Compound  Space group  measured  Method  V/N [Å3/atom]
hexagonal TaC (tantalum carbide)  P-62m  TaC (Fm-3m): volume = 11.04 Å³/atom (diffraction)  optB86b-vdW  12.1
Ga2AlP3  C222  -  GFN1-xTB (tight binding)  22.1